First-principles data

LAK run on NbSi3C2Ge2 [Cm] (remark: doubtful: it includes the strain energy of another functional's geometry) finished: ΔH_f = 0.16 eV/atom
SevenNet-l3i5+D3(BJ) (machine-learned potential) run on Li7NaO4 [Cm] finished: incompressibility = 70 GPa
PBEsol run on TaCuS3 [Pnma], -0.75% uniaxial strain along [001] finished: maximum distance from S to its first-shell neighbors = 2.667 angstrom
r²SCAN run on antiperovskite InLa3N [Pm-3m] finished: atomic volume = 27.1 Å^3/atom; vs experiment: volume = 26.96 Å³/atom (diffraction)
PBEsol run on AuCuSn2 [P-6m2] finished: atomic volume = 20.4 Å^3/atom
r²SCAN run on ZnMgGe2O4 [Pm], Pm order with 58% unlike pairs finished: unit cell dimension a = 5.391 angstrom, unit cell dimension b = 3.001 angstrom, cell length c = 6.825 angstrom, ρ = 4.547 g/cm^3, mean nearest-neighbour (NN) spacing = 1.920 angstrom
PBEsol run on ZrHfPb2O6 [I4/m] finished: calculated band gap = 2.08 eV
PBE run on wurtzite ZnSe finished: atomic volume = 23.8 Å^3/atom; vs experiment: volume = 22.39 Å³/atom (diffraction)
GLLB-SC run on HfZrO4 [P-4m2], +2.25% shear strain between [110] and [001] finished: m_e* = 1.15 m_0
PBEsol run on HfZr [P-6m2], +3% biaxial strain in the (0001) plane finished: unit cell dimension a = 3.263 angstrom, cell length c = 4.952 angstrom, ρ = 9.811 g/cm^3, mean nearest-neighbour (NN) spacing = 3.111 angstrom, d_min(Zr–first shell) = 3.111 angstrom, maximum distance from Zr to its first-shell neighbors = 3.263 angstrom
PBE run on AuCl, sheet, on the lattice of AuBr (remark: doubtful) finished: mean nearest-neighbour (NN) spacing = 2.367 angstrom, average Cl-site bond length (2 nearest neighbors) = 2.367 angstrom
RPBE run on beta-SrSi2 [I41/amd], +3% biaxial strain in the (110) plane, other dimensions held finished: density of states within about 0.2 eV of the Fermi energy = 0.355 states/eV per atom, strain energy = 16.35 meV per atom, average in-plane normal stress (+ tensile, − compressive) = 3.331 GPa
PBE+D3(BJ) run on HgKSb [P63/mmc] (remark: doubtful: it relaxed to a cell whose proportions differ from the given one's by over 8%) finished: Hill-averaged shear modulus G_H = 19.99 GPa, E_Hill = 49.02 GPa, second-order elastic constant C11 = 94.17 GPa, second-order elastic constant C12 = 37.27 GPa, second-order elastic constant C13 = 15.97 GPa, second-order elastic constant C33 = 21.43 GPa
rVV10 run on Tl2ClI [Amm2] finished: ΔH_f = -0.99 eV/atom
r²SCAN run on Ge2BiSb3Te8 [Cm], -3% uniaxial strain along [010] finished: strain energy = 3.929 meV per atom, σ (uniaxial, tension positive) = -1.462 GPa
rev-vdW-DF2 run on MoWTe4 [P-6m2], +1.6% biaxial strain in the (0001) plane finished: average in-plane normal stress (+ tensile, − compressive) = 2.293 GPa
optB88-vdW run on Mo3WSeTe7 [Pm] finished: atomic volume = 26.8 Å^3/atom
MACE-MPA-0 (machine-learned potential) run on In2Ni3Au [P-6m2] finished: second-order elastic constant C44 = 31.11 GPa
PET-MAD-S 1.6 (machine-learned potential) run on LiNa4H5 [I4/mmm] finished: wavenumber of the lowest-lying optical phonon at the Brillouin zone centre (negative if imaginary) = -212.2 cm-1
PBEsol run on Zn2SSe [R-3m] finished: density of states within about 0.2 eV of the Fermi energy = 0.228 states/eV per atom, Fermi velocity averaged over the Fermi surface = 4.039 10⁵ m/s
GFN1-xTB (tight binding) run on B6N5As [P-6m2] (remark: doubtful: it relaxed to a cell whose proportions differ from the given one's by over 8%) finished: wavenumber of the lowest-lying optical phonon at the Brillouin zone centre (negative if imaginary) = -894.8 cm-1
PBEsol run on β-Ge3N4 [P63/m], started as P63 finished: ρ = 5.258 g/cm^3, mean nearest-neighbour (NN) spacing = 1.836 angstrom, unit cell dimension a = 8.051 angstrom, cell length c = 3.082 angstrom, minimum Ge–neighbor distance d_min = 1.834 angstrom; vs experiment: a = 8.032 Å (powder diffraction); Ge3N4 (hexagonal): density = 5.25 g/cm³ (powder, 298 K)
LDA run on Ge2SSe [Pmn21], -0.5% biaxial strain in the (010) plane finished: hole effective mass (harmonic mean over directions) = 0.281 m_0
LAK run on NiPtFe2 [I4/mmm] finished: density of states within about 0.2 eV of the Fermi energy = 0.531 states/eV per atom, Fermi velocity averaged over the Fermi surface = 5.428 10⁵ m/s, spin polarisation of the electronic states near the Fermi level = -54.47 %, largest atomic spin magnetic moment = 3.100 Bohr magnetons